Computed values

Q: What does DFT (r2SCAN) give for monoclinic O₈SiSn₃ in C2?
A: The crystal density is 5.543 g cm⁻³, the average nearest-neighbor distance is 1.892 angstrom, the cell length a is 5.690 angstrom, the length of lattice vector b is 5.679 angstrom, the c lattice constant is 9.500 angstrom and the angle between the a and c axes of the conventional cell is 90.99 °.

Q: What does DFT (r2SCAN) give for substitutional zinc on the copper site (Zn_{Cu}) (site 1 of 2) in tetragonal Cu₃PTe₄ in I4̄2m (on 1 of 12 sublattice sites)?
A: The cell length a is 5.961 angstrom, the c lattice constant is 11.69 angstrom, the average bond length at the dopant site (4 nearest neighbors) is 2.664 angstrom and the relative change in mean atomic volume is 1.429 %.

Task: estimate the PBE+D3(BJ) result for 1T'-molybdenum ditelluride.
Answer: cell length a 6.337 angstrom, length of lattice vector b 3.469 angstrom, c lattice constant 13.27 angstrom, crystal density 8.018 g cm⁻³, average nearest-neighbor distance 2.729 angstrom and angle between the a and c axes of the conventional cell 94.05 °
Measurements on MoTe2 (P21/m) find a = 6.313, b = 3.471, c = 13.805 Å (powder XRD, on the paper's own axes) and a density of 7.67 g/cm³ (β, monoclinic).

Q: What does HSE06@PBE give for a thin (010)-oriented layer of Al₂As₃Ga (thickness ≈ 12 Å, indexed as {110} in the underlying cubic cell, Sb substituted for the outermost As)?
A: The computed smallest valence-to-conduction band gap at the same k-point is 1.555 eV.

Q: What does PBE+D3(BJ) give for a 2D sheet of monoclinic SSb₄Se₂Te₃ in Cm (3L)?
A: The cleavage energy is 0.5 J/m2.

Task: estimate the DFT (PBE) result for a (100)-oriented monoclinic Ag₃Cl₄Li surface in C2/m (slab thickness = 6.4 Å).
Answer: ionization potential (IP) 5.9 eV

Task: estimate the DFT (r2SCAN) result for substitutional carbon on the nitrogen site (C_{N}) (site 2 of 6) in monoclinic Al₂InN₃ in Cm (on 1 of 18 sublattice sites).
Answer: cell length a 12.06 angstrom, length of lattice vector b 3.216 angstrom, c lattice constant 7.778 angstrom, average bond length at the dopant site (4 nearest neighbors) 2.016 angstrom and relative change in mean atomic volume 0.753 %

Q: What does MEAM (force field) give for L12 Fe₃Ni in Pm3̄m?
A: The mixing enthalpy (reference states: Fe and Ni, both in space group Fm3̄m) is -11.07 meV per atom.

Task: estimate the PBE0@PBE result for LiBeAs in P4/nmm.
Answer: computed band gap 2.3 eV

Q: What does DFT (PBEsol) give for triclinic S₅Te₄ in P1?
A: The Hill-averaged shear modulus GH is 11.15 GPa, the E_VRH is 28.35 GPa and the polycrystalline Poisson's ratio ν (Hill average) is 0.272.

Task: estimate the DFT (r2SCAN) result for a neutral C interstitial in YB6 in Pm-3m (28-atom cell, Y-rich).
Answer: defect formation energy 3.4 eV

Q: What does DFT (PBEsol) give for a neutral molybdenum-site vacancy (V_{Mo}) (site 1 of 4) in orthorhombic Mo₅W₃ in Pmmm (supercell size: 32 atoms, chemical potential limit: W-rich) (remark: doubtful: it includes the strain energy of another functional's geometry)?
A: The defect formation energy is 3.6 eV.

Q: What does rVV10 give for a 2D sheet of monoclinic MoS₆TaW in Cm (2L)?
A: The density of electronic states g(E) within roughly 0.2 eV on either side of the Fermi level is 0.333 states/eV per atom.

Task: estimate the DFT (PBE) result for V substituting for Hf in a sheet of HfSTe (under +2% of biaxial strain in its plane, 8.33% V) (remark: doubtful: the moment doesn't fit the electron count, so bands are partly filled on this k-mesh).
Answer: computed largest gap near EF 0.281 eV and computed HOMO-LUMO gap 0.000 eV

Task: estimate the HSE06@PBE result for a (112̄0)-oriented rhombohedral magnesium metasilicate surface in R3c (slab thickness = 9.7 Å).
Answer: electron affinity (EA) 2.3 eV

Task: estimate the MACE-MPA-0 (machine-learned potential) result for a neutral boron-site vacancy (V_{B}) in calcite-type indium borate (40-atom simulation cell, with respect to the elemental phases).
Answer: defect formation energy 10.1 eV

Task: estimate the PET-MAD-S 1.6 (machine-learned potential) result for substitutional gallium on the germanium site (Ga_{Ge}) in rhombohedral Ag₂GeLi₄Zn in R3m (on 1 of 4 sublattice sites).
Answer: substitution energy 0.2 eV

Task: estimate the BLYP result for a neutral Li-on-Ti antisite in Li2TiSiO5 in P4/nmm (36-atom cell).
Answer: net spin magnetisation per cell 3 μ_B and maximum spin magnetic moment on a single atom 1.233 μ_B

Task: estimate the PBE+D3(BJ) result for a 2D sheet of monoclinic Pt₂S₇SeSn₂ in Cm (thickness 1 layer) (remark: doubtful).
Answer: electron affinity (EA) 4.7 eV

Task: estimate the DFT (r2SCAN) result for a neutral hydrogen interstitial (Hᵢ) in rhombohedral aluminum fluoride (32-site supercell).
Answer: largest atomic shift in the host crystal 0.097 angstrom

Task: estimate the rSCAN result for hexagonal GaInTe₂ in P6̄m2.
Answer: harmonic mean of the directional hole effective masses 0.229 m₀

Q: What does hybrid DFT (HSE06) give for a neutral W vacancy (next to 6 S) in W2S3Te in P3m1 (24-atom cell) (remark: doubtful: the step to a band edge, which was taken from another method's bands, may not hold here)?
A: The computed HOMO-LUMO gap is 0.000 eV.

Task: estimate the DFT (PBEsol) result for cubic InN₄Nb₃ in Pm3̄m.
Answer: crystal density 8.433 g cm⁻³, average nearest-neighbor distance 2.228 angstrom, cell length a 4.457 angstrom, average nearest-neighbor distance around In (CN = 6) 2.228 angstrom and average nearest-neighbor distance around Nb (CN = 6) 2.228 angstrom

Q: What does hybrid DFT (HSE06) give for a (110)-oriented zinc telluride surface (slab thickness = 6.4 Å)?
A: The computed band gap is 2.2 eV.
Measurements on bulk ZnTe (sphalerite, F-43m) find a band gap of 2.25 eV (at Γ).

Task: estimate the r2SCAN+D3(BJ) result for a (001)-oriented β-gallium oxide surface (slab thickness = 5.6 Å) (remark: doubtful: it includes the strain energy of another functional's geometry).
Answer: surface formation energy 1.1 J/m2

Task: estimate the HSE06@PBE result for a 2D sheet of claudetite (arsenic trioxide) (2L).
Answer: computed band gap 5.1 eV
In experiments on bulk As2O3 (monoclinic, P21/c), the band gap is 4.0 eV.

Task: estimate the hybrid DFT (HSE06) result for a (010) film of Ca2SnGe (about 9 Å thick (on the ordered crystal's own axes)).
Answer: computed band gap 0.0 eV

Q: What does SCAN give for YNb5VSn6 in Cmm2?
A: The density of electronic states g(E) within roughly 0.4 eV on either side of the Fermi level is 0.413 states/eV per atom.

Task: estimate the DFT (PBEsol) result for SrCaHfRuO6 in I-4.
Answer: atomic volume 12 Å³/atom

Q: What does DFT (PBE) give for La substituting for Y in Y2O3 in R-3c (1 in 12)?
A: The substitution energy is 0.5 eV.

Q: What does DFT (r2SCAN) give for a (112̄0)-oriented trigonal Al₂InN₂P surface in P3m1 (slab thickness = 5.2 Å)?
A: The average nearest-neighbor distance is 1.962 angstrom, the extent of the slab's atomic coordinates along the surface normal is 4.344 angstrom and the shortest interatomic contact is 1.805 angstrom.

Task: estimate the DFT (PBEsol) result for a (100)-oriented tetragonal LuOs₂Si₂ surface in I4/mmm (slab thickness = 8.2 Å).
Answer: density of electronic states g(E) within roughly 0.2 eV on either side of the Fermi level 0.843 states/eV per atom